Computed values

1. ThBr2F2 (Cmcm): r2SCAN+rVV10 density 6.75 g/cm³, cohesive energy 5.43 eV/atom
2. Ca2Bi (P-62m): r2SCAN+rVV10 density 4.92 g/cm³, cohesive energy 3.17 eV/atom, states at Fermi level 0.389 per eV per atom
3. Y4Mn5Ga3 (C2/m): r2SCAN+rVV10 (remark: the magnetic order is undecided) largest atomic moment 3.84 μB, magnetisation 0.00 T, size of the spin polarisation at Fermi level 0.0 %, lead of parallel spins over the best other order -80 meV per magnetic atom
4. LiAlSiO4 (Imma): r2SCAN computed least direct gap 6.49 eV
5. LiLuS2 (P-3m1): r2SCAN+rVV10 density 5.28 g/cm³, energy above competing phases 47 meV/atom, cohesive energy 5.15 eV/atom
6. LiH6AsO6 (P3), gap: HSE06, wavelength: 589, thickness: 500: r2SCAN+rVV10 with independent particles and HSE06's gap, at long wavelengths long-wave refractive index by independent particles 1.65, long-wave birefringence by independent particles 0.026
7. Ba4Cu3ScO8 (I4/mmm): r2SCANh volume 15.8 Å³ per atom
8. NaLaTe2 (R-3m): PBE magnetic moment 0.00 μB per atom
9. Co3Se2S (Pmmn), spin-paired calculation: r2SCAN formation energy -0.23 eV per atom
10. LiSr2MnH6 (Fm-3m): PBE density 3.82 g/cm³, cohesive energy 2.65 eV/atom
11. Ge2SiO6 (Fdd2): PBE formation energy -1.98 eV per atom
12. Sc2Sn (Pnma): r2SCAN (remark: the magnetic order is undecided) largest atomic moment 0.07 μB, magnetisation 0.02 T, size of the spin polarisation at Fermi level 42 %, lead of parallel spins over the best other order 0.0 meV per magnetic atom
13. ZnNi(CN)2 (P3m1): r2SCAN volume 11.8 Å³ per atom
14. CuVF8 (C2/m): r2SCAN+U magnetic moment 0.00 μB per atom
15. MnAsO2F (Pmn21): r2SCAN+U magnetic moment 0.00 μB per atom
16. Tl3Ge2F11 (P-1): r2SCAN volume 15.9 Å³ per atom
17. NaY3Zr2C4 (R-3m): r2SCAN magnetic moment 0.00 μB per atom
18. manganese tellurite (P63mc), transition: Néel: r2SCAN+U fit to orders mean-field Néel temperature by the fit to orders 145 K, Curie-Weiss temperature by the fit to orders -169 K, magnon bandwidth by the fit to orders 16 meV, magnon speed by the fit to orders 6.7 km/s; vs experimental value: MnTeO3 (orthorhombic high-pressure form, MnSeO3 type, Pnma): Curie-Weiss temperature -130 K
19. Li2AgSn (F-43m): r2SCAN density 5.70 g/cm³, energy above competing phases -28 meV/atom, cohesive energy 2.69 eV/atom, states at Fermi level 0.26 per eV per atom
20. ScNiGa2 (Cmcm): PBE volume 15.7 Å³ per atom; vs experimental value: volume 15.59 Å³/atom (diffraction)
21. BaW3O9 (P6/mmm): r2SCAN largest atomic moment 0.06 μB, magnetisation 0.04 T, size of the spin polarisation at Fermi level 52 %
22. URhSb (F-43m): PBE volume 23.5 Å³ per atom
23. potassium hexafluorobismuthate (Fm-3m): DD-r2SCANH with spin-orbit coupling computed band gap 10.32 eV
24. V2CH (Pbcn): r2SCAN computed band gap 0.00 eV
25. K2CoH7 (P3m1), spin-paired calculation: r2SCAN volume 11.8 Å³ per atom
26. Mn2Rh4PbGe (P4/nmm): r2SCAN density 11.19 g/cm³, cohesive energy 4.80 eV/atom, states at Fermi level 0.305 per eV per atom
27. TlAg4CuSe3 (C2/m): HSE06 computed band gap 0.44 eV
28. Ti3V3BP2 (P-62m): r2SCAN density 5.28 g/cm³, energy above competing phases 55 meV/atom, cohesive energy 5.52 eV/atom, states at Fermi level 0.58 per eV per atom
29. CsNaSiO3 (Fmmm): r2SCAN density 3.58 g/cm³, energy above competing phases 132 meV/atom, cohesive energy 4.88 eV/atom
30. GdBO2F2 (Cmcm): PBE computed band gap 2.88 eV
31. Cs3Cr2Br2Cl7 (Cm): r2SCAN+U density 3.54 g/cm³, energy above competing phases 15 meV/atom
32. CdZn3Te4 (Cm): HSE06 formation energy -0.60 eV per atom